Calculated properties

r2SCAN+rVV10 predicts that a 2D sheet of rhombohedral GeSb2Se2Te2 (space group R3m) (1L nanosheet) (remark: doubtful: it includes the strain energy of another functional's geometry) has a ΔHf of -0.09 eV atom⁻¹.
LAK gives CuPt-type InGaP2 (remark: doubtful: it includes the strain energy of another functional's geometry) a ΔHf of -0.47 eV atom⁻¹.
PBEsol gives tetragonal BaSrInTaO6 (space group I4/mmm) (remark: doubtful: it includes the strain energy of another functional's geometry) a ΔHf of -2.66 eV atom⁻¹.
PET-OMAD-S (machine-learned potential) predicts that orthorhombic SnGeS2 (space group Pmc21) (remark: doubtful: it includes the strain energy of another functional's geometry) has a ΔHf of -0.37 eV atom⁻¹.
MACE-MPA-0 (machine-learned potential) gives orthorhombic K3TaNb2O9 (space group Cmmm) a ΔHf of -2.67 eV atom⁻¹.
Measurements on YTaO4 (P2/c) find a formation enthalpy of -2067 kJ/mol, or -3.571 eV/atom (M' monoclinic, powder, 298 K, oxide melt solution calorimetry with literature oxide enthalpies). LDA gives M'-yttrium orthotantalate (space group P2/c) a ΔHf of -3.69 eV atom⁻¹.
WC predicts that rhombohedral NiAgAl2 (space group R-3m) has a ΔHf of -0.24 eV atom⁻¹.
MACE-MPA-0 (machine-learned potential) gives rhombohedral GeBi2S2Te2 (space group R-3m) a ΔHf of 0.00 eV atom⁻¹.
PET-OMat-S+D3(BJ) (machine-learned potential) gives a sheet of 3R-MoS2 (space group R3m) (1 layer) a ΔHf of -0.92 eV atom⁻¹.
r2SCAN+rVV10 predicts that PtPdTe4 (space group P21/c) (remark: doubtful: it includes the strain energy of another functional's geometry) has a ΔHf of -0.29 eV atom⁻¹.
LDA gives monoclinic CoNiAl2 (space group P21) (remark: doubtful: it includes the strain energy of another functional's geometry) a ΔHf of -0.57 eV atom⁻¹.
AM05 gives rhombohedral Cd2SnSiO6 (space group R3) a ΔHf of -1.60 eV atom⁻¹.
TPSS gives triclinic Li4V2MoWO8 (space group P-1) (remark: doubtful: it includes the strain energy of another functional's geometry) a ΔHf of -2.04 eV atom⁻¹.
PBE predicts that monoclinic ZrSi2N4 (space group Pm) has a ΔHf of -0.97 eV atom⁻¹.
r2SCAN+rVV10 predicts that a sheet of Hf2S3Se (space group Cm) (1 layer) (remark: doubtful: it includes the strain energy of another functional's geometry) has a ΔHf of -1.73 eV atom⁻¹.
r²SCAN predicts that triclinic Si2AsP3O14 (space group P1) (remark: doubtful: it includes the strain energy of another functional's geometry) has a ΔHf of -2.15 eV atom⁻¹.